First-principles data

bismuth diselenide (C2/m, monoclinic), no spin / rev-vdW-DF2 / volume per atom 27.7 Å³ per atom
GdV3O6 (C2/m, monoclinic) / r2SCAN meta-GGA / volume per atom 12.0 Å³ per atom
Ca2GeO4 (Pnma) / r2SCAN meta-GGA / volume per atom 14.4 Å³ per atom; vs expt.: volume = 14.46 Å³/atom (295 K, diffraction)
MgIn2HfSe4 (P2/m, monoclinic) / r2SCAN+rVV10 / volume per atom 24.9 Å³ per atom
In5O5(OH)Cl4 (P21/m) / optB86b-vdW / volume per atom 17.8 Å³ per atom
kyanite (Al2SiO5) (P-1, triclinic) / r2SCAN meta-GGA / volume per atom 9.2 Å³ per atom; vs expt.: volume = 9.19 Å³/atom (diffraction)
Ba5Sc2NbO9Br2 (P4mm) / r2SCAN meta-GGA / volume per atom 18.2 Å³ per atom
RbTlPdI4 (Pmmm, orthorhombic) / vdW-DF-cx / volume per atom 41.4 Å³ per atom
Pd4Pt2SnSi2 (Pm) / r2SCAN meta-GGA / volume per atom 15.3 Å³ per atom
HgSCl (P-3m1, trigonal) / r2SCAN+rVV10 / volume per atom 28.6 Å³ per atom
Ca23ZnSb8(BO3)8 (P3, trigonal) / r2SCANh / volume per atom 18.3 Å³ per atom
AcRh2Si2 (P2_1/c, monoclinic) / r2SCAN meta-GGA / volume per atom 19.8 Å³ per atom
Na3ScGe2Se6 (C2, monoclinic) / r2SCAN+rVV10 / volume per atom 25.1 Å³ per atom
In3Sb2 (P-3m1, trigonal) / r2SCAN+rVV10 / volume per atom 27.9 Å³ per atom
Dy3Al5O12 (Ia-3d, cubic) / r2SCAN meta-GGA / volume per atom 10.8 Å³ per atom
Mn2Fe6AuN9 (R-3m) / r2SCAN meta-GGA / volume per atom 10.8 Å³ per atom
Sn4SbTe3 (I4/mmm, tetragonal) / r2SCAN+rVV10 / volume per atom 30.6 Å³ per atom
Sr2HgBi (P4/mmm) / r2SCAN+rVV10 / volume per atom 32.7 Å³ per atom
Ca15Ti15Tc2O48 (P1, triclinic) / r2SCAN meta-GGA / volume per atom 11.2 Å³ per atom
tellurium trioxide (R-3c, rhombohedral) / r2SCAN+rVV10 / volume per atom 11.3 Å³ per atom; vs expt.: volume = 11.35 Å³/atom (diffraction)
Al28SiC20 (R-3, rhombohedral) / r2SCAN meta-GGA / volume per atom 11.8 Å³ per atom
LaNdCu2O2Se2 (Pmma, orthorhombic) / HSE06 hybrid DFT / volume per atom 18.0 Å³ per atom
Na2CuSbS4 (I-4, tetragonal) / HSE06 hybrid DFT / volume per atom 24.7 Å³ per atom
La2ZrBe4 (R-3m, rhombohedral) / r2SCAN+rVV10 / volume per atom 18.0 Å³ per atom
AgBiCu23As7S32 (Cmm2, orthorhombic) / r2SCANh / volume per atom 18.8 Å³ per atom
Ca2MnIn2As2Te2 (P6_3/mmc, hexagonal) / r2SCAN+rVV10 / volume per atom 27.2 Å³ per atom
NaZn5S5I (Pca2_1, orthorhombic) / r2SCANh / volume per atom 22.2 Å³ per atom
Sc4Ir3Tl2 (Cmmm, orthorhombic) / r2SCAN meta-GGA / volume per atom 19.4 Å³ per atom
In2SiO5 (C2/c) / HSE06 hybrid DFT / volume per atom 12.5 Å³ per atom
NaSc7Ta4WC9F6 (Cm, monoclinic) / r2SCAN meta-GGA / volume per atom 12.8 Å³ per atom
Pd5Au3InSn (C2/m, monoclinic) / r2SCAN meta-GGA / volume per atom 16.6 Å³ per atom
SnIrTe (P2_1/c, monoclinic) / r2SCAN+rVV10 / volume per atom 22.5 Å³ per atom